DFT results

Q: What does r2SCAN give for alpha-GaO(OH) in Pnma?
A: The calculated band gap Eg is 4.3 eV.
In the lab, GaO(OH) (α, Pnma) shows an optical gap of 5.27 eV (direct allowed transition, sol-gel dip-coated film on quartz, UV-VIS absorption).

Q: What does PBEsol give for Sc5Ti3N8 in R-3m?
A: The E_f is -2.0 eV per atom.

Task: estimate the RPA on RPBE's orbitals, for r²SCAN's lowest face result for FeSi-type cobalt monosilicide.
Answer: surface energy γ (RPA) 2.16 J m⁻²

Task: estimate the HSE06, as a correction to r²SCAN+rVV10 result for a (001)-oriented surface of antimony oxybromide (SbOBr) in P4/nmm, tetragonal.
Answer: E_vac − E_VBM (HSE06) 6.96 eV and depth of the HSE06 conduction band minimum below the vacuum level 4.73 eV

Task: estimate the r²SCAN+D4 result for the (001) Hf2SiAsTe2 surface in P-4m2, tetragonal.
Answer: surface formation energy 0.1 J m⁻²

Task: estimate the the study of a defect (r²SCAN+rVV10, against HSE06's band edges, with one trapped carrier's self-interaction removed) result for Se-site Sb (SbSe) in CdZn4Te4Se in Imm2, orthorhombic.
Answer: energy of formation of the defect with the Fermi energy at the gap centre, in the growth limit that favours it 0.49 eV and ΔHf of the defect at EF = E_VBM + Eg/2 on its energetically preferred site, in its most favorable growth limit 0.49 eV

Q: What does r2SCAN give for the Li-Cu-Zn compound Li2Cu3Zn in R-3m, rhombohedral?
A: The shear modulus of elasticity is 39 GPa and the E-modulus is 101 GPa.

Q: What does r2SCAN give for Ti7Re(CO3)16 in P-1, triclinic?
A: The shear modulus of elasticity is 27 GPa and the E-modulus is 67 GPa.

Q: What does r²SCANh give for Mg7CdZn4O12 (magnesium cadmium zinc oxide) in P3m1, trigonal?
A: The net magnetization is 0.0 μB/atom.

Task: estimate the the study of a defect (r²SCAN, against HSE06's band edges) result for antisite Si on the Lu sublattice (SiLu) in X2-LSO in C2/c, monoclinic.
Answer: energy of formation of the defect with the Fermi energy at the gap centre, in the growth limit that favours it 2.24 eV

Q: What does r2SCAN give for a Cu interstitial defect (Cu_{i}) in Nb3N (niobium nitride) in Pnma, orthorhombic?
A: The binding energy (BE) of one additional Cu atom is -1.16 eV, the V(host + one Cu atom) − V(host) is 13.3 Å3 and the net cell magnetic moment change ΔM for one added Cu atom is 0.00 μB.

Task: estimate the r²SCAN+rVV10 result for the (100) In5As3Se3 surface in Pmm2, orthorhombic.
Answer: surface formation energy 0.6 J m⁻²

Task: estimate the r²SCAN+rVV10 result for RbHgI3 in P21/c.
Answer: crystallographic density Dx 5.20 g/cc, energy above the lowest-energy combination of other phases -4 meV atom⁻¹ and crystal binding energy relative to isolated atoms 2.09 eV per atom

Q: What does HSE06 give for NZP-type calcium titanium phosphate?
A: The cell volume per atom is 13 Å^3/atom.

Task: estimate the r²SCAN+rVV10 result for orthorhombic barium indate.
Answer: crystallographic density Dx 6.40 g/cc, energy above the lowest-energy combination of other phases 9 meV atom⁻¹ and crystal binding energy relative to isolated atoms 5.02 eV per atom

Q: What does r2SCAN give for Sr2MgTeO6 in C2/m, monoclinic?
A: The energy of the self-trapped electron level below the conduction band edge is 1.88 eV, the energy gain on self-trapping of an excess electron is 0.31 eV and the EST (electron localised on a metal or metalloid) is 0.31 eV.

Task: estimate the G0W0 with spin-orbit coupling result for FeSi-type ruthenium monosilicide in P213, cubic.
Answer: calculated band gap Eg 0.4 eV
As measured, it has a band gap of 0.26 eV (electrical transport).

Q: What does r²SCANh give for Ag16Ga16Te7SeS24 in C2?
A: The calculated Eg (with SOC) is 1.94 eV, the crystallographic density Dx is 5.10 g/cc and the energy above the lowest-energy combination of other phases is 23 meV atom⁻¹.

Task: estimate the the study of adsorption in HSE06+D4 (starting from r²SCAN's structures) result for a (20-1)-oriented surface of Cu2ZrSe3 (copper zirconium selenide) in C2/m, monoclinic (remark: at this coverage).
Answer: E_ads of OH (HSE06+D4) 0.26 eV, E_ads of SH (HSE06+D4) 0.45 eV and HSE06+D4 adsorption energy difference (OH minus SH) -0.18 eV

Task: estimate the r²SCAN+rVV10 result for diyttrium carbide electride.
Answer: E_f -0.4 eV per atom

Q: What does r2SCAN give for the (131) surface of Hf3AsN in Cmcm?
A: The work function is 3.6 eV.

Q: What does r2SCAN give for the (100) surface of LiPt2 in Fd-3m?
A: The surface formation energy is 1.4 J m⁻².

Q: What does HSE06 give for kesterite CZTS?
A: The calculated band gap Eg is 1.3 eV.

Q: What does the study of a defect in HSE06 (with r²SCAN's lattice and size correction) give for a Ni interstitial defect (Ni_{i}) in monoclinic strontium metaniobate?
A: The donor level below the CBM (HSE06) is 0.26 eV and the HSE06 energy separation between the deepest defect level and the nearest band edge is 1.25 eV.